First-principles data

## Nb3Mo3Al2 (space group R32), +1% biaxial strain in the (0001) plane
PBEsol results
a-axis lattice constant: 7.193 Å
unit-cell parameter c: 8.605 Å
density: 8.017 g/cm3
mean nearest-neighbour distance: 2.591 Å
shortest Mo–X distance (X in the first shell): 2.524 Å
longest Mo bond length in the first coordination shell: 3.136 Å

## GaInTe2, isolated sheet
PBEsol results
a-axis lattice constant: 4.153 Å
mean nearest-neighbour distance: 2.673 Å
thickness d from the bottommost to the topmost atom: 5.285 Å

## BiGaNi6 (space group Pmm2), +3% (010) biaxial strain
PBE results
a-axis lattice constant: 4.355 Å
cell parameter along the b axis: 5.209 Å
unit-cell parameter c: 4.642 Å
density: 9.947 g/cm3
mean nearest-neighbour distance: 2.525 Å
shortest Ni–X distance (X in the first shell): 2.451 Å

## GaAlBi2 (space group P-4m2)
PBE results
a-axis lattice constant: 4.573 Å
unit-cell parameter c: 6.404 Å
density: 6.382 g/cm3
mean nearest-neighbour distance: 2.790 Å

## GaInAs2 (space group P3m1), -1.5% (0001) biaxial strain
PBE results
a-axis lattice constant: 4.147 Å
unit-cell parameter c: 7.001 Å
density: 5.325 g/cm3
mean nearest-neighbour distance: 2.529 Å
shortest As–X distance (X in the first shell): 2.491 Å
longest As bond length in the first coordination shell: 2.676 Å

## In3P2As (space group Imm2), under uniaxial strain of +1.5% in the [100] direction
PBE results
a-axis lattice constant: 4.333 Å
cell parameter along the b axis: 12.80 Å
unit-cell parameter c: 5.982 Å
density: 4.818 g/cm3
mean nearest-neighbour distance: 2.598 Å
shortest P–X distance (X in the first shell): 2.583 Å

## CrSBr (chromium sulfide bromide), isolated sheet, in-plane uniaxial ε = +1.2%, ⊥ shortest lattice translation
r2SCAN results
a-axis lattice constant: 3.529 Å
cell parameter along the b axis: 4.809 Å
mean nearest-neighbour distance: 2.429 Å
thickness d from the bottommost to the topmost atom: 5.596 Å
shortest Cr–X distance (X in the first shell): 2.388 Å
longest Cr bond length in the first coordination shell: 2.511 Å

## beta-SnS (space group Cmcm), +0.8% uniaxial strain along [001]
rev-vdW-DF2 results
a-axis lattice constant: 4.071 Å
cell parameter along the b axis: 11.51 Å
unit-cell parameter c: 4.134 Å
density: 5.172 g/cm3
mean nearest-neighbour distance: 2.603 Å
shortest S–X distance (X in the first shell): 2.603 Å
experiment: unstrained SnS (herzenbergite, GeS type, Pnma): density 5.197 g/cm³ (298 K, X-ray diffraction)

## Sb2Te3 (space group R-3m), at 2 GPa
PBE+D3(BJ) results
a-axis lattice constant: 4.220 Å
unit-cell parameter c: 29.33 Å
density: 6.897 g/cm3
mean nearest-neighbour distance: 3.011 Å
shortest Sb–X distance (X in the first shell): 2.984 Å
longest Sb bond length in the first coordination shell: 3.116 Å
experiment: Sb2Te3 (R-3m) at ambient pressure: a = 4.25 Å (hexagonal cell); Sb2Te3 (rhombohedral, R-3m) at ambient pressure: density 6.5 g/cm³

## PbO (lead(II) oxide), isolated sheet
PBEsol results
a-axis lattice constant: 3.969 Å
mean nearest-neighbour distance: 2.318 Å
thickness d from the bottommost to the topmost atom: 2.397 Å
shortest Pb–X distance (X in the first shell): 2.318 Å
longest Pb bond length in the first coordination shell: 2.318 Å

## Zr3Hf2O10 (space group R-3m), under 2.5 GPa pressure
PBE results
a-axis lattice constant: 3.594 Å
unit-cell parameter c: 44.02 Å
density: 7.999 g/cm3
mean nearest-neighbour distance: 2.193 Å
shortest Zr–X distance (X in the first shell): 2.204 Å
longest Zr bond length in the first coordination shell: 2.217 Å

## AlGe2TaO6 (space group Fm-3m), under 8 GPa pressure
LDA results
a-axis lattice constant: 7.512 Å
density: 7.037 g/cm3
mean nearest-neighbour distance: 2.000 Å
shortest Ge–X distance (X in the first shell): 2.657 Å
longest Ge bond length in the first coordination shell: 2.657 Å
volume strain εV: -3.462 %

## Mg2GeZnO4 (space group R3m)
PBE results
a-axis lattice constant: 3.092 Å
unit-cell parameter c: 31.07 Å
density: 4.852 g/cm3
mean nearest-neighbour distance: 2.172 Å

## GeSi2N4 (space group Pm), -1% (100) biaxial strain
PBEsol results
a-axis lattice constant: 7.792 Å
cell parameter along the b axis: 2.948 Å
unit-cell parameter c: 7.716 Å
density: 3.966 g/cm3
mean nearest-neighbour distance: 1.749 Å
shortest Si–X distance (X in the first shell): 1.727 Å

## TiHf2C3 (space group P-3m1)
PBE results
a-axis lattice constant: 3.223 Å
unit-cell parameter c: 7.858 Å
density: 10.35 g/cm3
mean nearest-neighbour distance: 2.264 Å

## NiCo2Ti2Si4 (space group P3m1), -0.75% (11-20) biaxial strain
PBEsol results
a-axis lattice constant: 3.730 Å
unit-cell parameter c: 10.06 Å
density: 5.229 g/cm3
mean nearest-neighbour distance: 2.324 Å
shortest Ni–X distance (X in the first shell): 2.320 Å
longest Ni bond length in the first coordination shell: 2.478 Å

## InGa2AlO6 (space group Cm), -0.75% biaxial strain in the (010) plane
PBEsol results
a-axis lattice constant: 12.16 Å
cell parameter along the b axis: 3.107 Å
unit-cell parameter c: 5.991 Å
density: 5.700 g/cm3
mean nearest-neighbour distance: 1.877 Å
shortest O–X distance (X in the first shell): 1.829 Å

## Ru2Si (space group Pnma)
r2SCAN results
a-axis lattice constant: 5.264 Å
cell parameter along the b axis: 4.007 Å
unit-cell parameter c: 7.388 Å
density: 9.814 g/cm3
mean nearest-neighbour distance: 2.443 Å
shortest Ru–X distance (X in the first shell): 2.440 Å
experiment: density 9.75 g/cm³ (orthorhombic)

## GeSiO4 (space group C2/m)
PBEsol results
a-axis lattice constant: 8.617 Å
cell parameter along the b axis: 5.568 Å
unit-cell parameter c: 8.644 Å
density: 5.277 g/cm3
mean nearest-neighbour distance: 1.807 Å
lattice angle β of the conventional cell: 90.19 degrees

## SnGe2SiO8 (space group C2/m), -1% (001) biaxial strain
r2SCAN results
a-axis lattice constant: 8.694 Å
cell parameter along the b axis: 5.793 Å
unit-cell parameter c: 4.517 Å
density: 6.133 g/cm3
mean nearest-neighbour distance: 1.834 Å
shortest O–X distance (X in the first shell): 1.763 Å

## In2Al2P3Sb (space group Cmm2), Cmm2 order
PBEsol results
a-axis lattice constant: 8.205 Å
cell parameter along the b axis: 8.292 Å
unit-cell parameter c: 5.833 Å
density: 4.170 g/cm3
mean nearest-neighbour distance: 2.470 Å

## AuAgBr2 (space group R-3m)
r2SCAN results
a-axis lattice constant: 4.108 Å
unit-cell parameter c: 19.74 Å
density: 8.022 g/cm3
mean nearest-neighbour distance: 2.885 Å

## Re2W2Se7Te (space group Pm), under uniaxial strain of -1.5% in the [100] direction
PBE+D3(BJ) results
a-axis lattice constant: 5.727 Å
cell parameter along the b axis: 3.252 Å
unit-cell parameter c: 13.02 Å
density: 9.728 g/cm3
mean nearest-neighbour distance: 2.537 Å
shortest Se–X distance (X in the first shell): 2.481 Å

## Cu7InO4 (space group C2/m), +1.2% (001) biaxial strain
PBE results
a-axis lattice constant: 6.526 Å
cell parameter along the b axis: 6.148 Å
unit-cell parameter c: 9.047 Å
density: 5.785 g/cm3
mean nearest-neighbour distance: 1.918 Å
shortest O–X distance (X in the first shell): 1.853 Å

## SrPSe3 (space group P21/c), +1.5% (001) biaxial strain
PBE results
a-axis lattice constant: 7.229 Å
cell parameter along the b axis: 8.015 Å
unit-cell parameter c: 11.94 Å
density: 4.180 g/cm3
mean nearest-neighbour distance: 2.414 Å
shortest Sr–X distance (X in the first shell): 3.222 Å
experiment: SrPSe3 (P21/c): a = 6.963 Å (single crystal, single-crystal X-ray diffraction, on the paper's own axes)

## HTT lanthanum cuprate
PBEsol results
a-axis lattice constant: 3.758 Å
unit-cell parameter c: 13.05 Å
density: 7.303 g/cm3
mean nearest-neighbour distance: 2.124 Å
shortest Cu–X distance (X in the first shell): 1.879 Å
longest Cu bond length in the first coordination shell: 1.879 Å
experiment: a = 3.778, c = 13.093 Å (tetragonal K2NiF4 type); La2CuO4 (Cmce): density 7.03 g/cm³ (single crystal, annealed in N2)

## TaWHf2O8 (space group Cmmm), -3% (001) biaxial strain
LDA results
a-axis lattice constant: 6.518 Å
cell parameter along the b axis: 6.657 Å
unit-cell parameter c: 6.310 Å
density: 10.31 g/cm3
mean nearest-neighbour distance: 1.993 Å
shortest Ta–X distance (X in the first shell): 1.965 Å

## AlSn2 (space group I4/mmm)
PBE results
a-axis lattice constant: 3.394 Å
unit-cell parameter c: 12.70 Å
density: 6.002 g/cm3
mean nearest-neighbour distance: 3.061 Å
shortest Sn–X distance (X in the first shell): 3.061 Å
longest Sn bond length in the first coordination shell: 3.061 Å

## VTaO5 (space group Cmcm), under 6 GPa pressure
r2SCAN results
a-axis lattice constant: 6.851 Å
cell parameter along the b axis: 8.628 Å
unit-cell parameter c: 6.947 Å
density: 5.045 g/cm3
mean nearest-neighbour distance: 1.787 Å
shortest O–X distance (X in the first shell): 1.731 Å

## LiTaO3 (lithium tantalate) (space group R-3c)
PBEsol results
a-axis lattice constant: 5.183 Å
unit-cell parameter c: 13.66 Å
density: 7.392 g/cm3
mean nearest-neighbour distance: 1.971 Å
shortest Ta–X distance (X in the first shell): 1.981 Å
longest Ta bond length in the first coordination shell: 1.981 Å
experiment: a = 5.22, c = 13.763 Å (trigonal); LiTaO3 (R3c): density 7.454 g/cm³

## PtRhMo2 (space group Pmm2), -0.8% (100) biaxial strain
PBEsol results
a-axis lattice constant: 2.800 Å
cell parameter along the b axis: 4.386 Å
unit-cell parameter c: 4.743 Å
density: 13.96 g/cm3
mean nearest-neighbour distance: 2.710 Å
shortest Mo–X distance (X in the first shell): 2.704 Å

## Li2CaVF8 (space group I-4)
PBE+U results
a-axis lattice constant: 5.099 Å
unit-cell parameter c: 10.24 Å